DFT results

SrAgSCl (P4/nmm) by r2SCAN meta-GGA (remark: without LO-TO splitting) -> highest-frequency Γ mode without LO–TO splitting 272 1/cm
CdAg (R-3m) by RPA@r2SCAN -> ΔEf -0.07 eV atom⁻¹; vs experiment: CdAg (Pm-3m): formation enthalpy -18 kJ/mol
Cd3Mg3S4Te2 (P3m1) by PET-OMat-S (machine-learned potential) -> Hill shear modulus 15.05 GPa, E_Hill 40.59 GPa, C11 65.66 GPa, C12 35.97 GPa, C13 30.60 GPa, C33 76.79 GPa
MoAu3Zn2 (P4/mmm) by DFT (PBEsol) -> near-Fermi-level density of states (DOS, window half-width ≈ 0.2 eV) 0.430 states/eV per atom, Hill shear modulus 48.16 GPa, E_Hill 132.1 GPa, C11 217.5 GPa, C12 152.9 GPa, C13 150.3 GPa
TiV2Mn3 (P4/mmm) by r2SCAN meta-GGA (remark: doubtful) -> V/N 13.3 A^3/atom
YTiB4 (Pmmm), 1 + 1 superlattice by HSEsol -> near-Fermi-level density of states (DOS, window half-width ≈ 0.4 eV) 0.183 states/eV per atom
ZrTiSnS6 (P3m1) by r2SCAN+rVV10 -> directionally averaged hole effective mass (harmonic mean) 0.921 m0
Fe7Co (R-3m) by SCAN+rVV10 (remark: doubtful: it includes the strain energy of another functional's geometry) -> ΔEf -0.07 eV atom⁻¹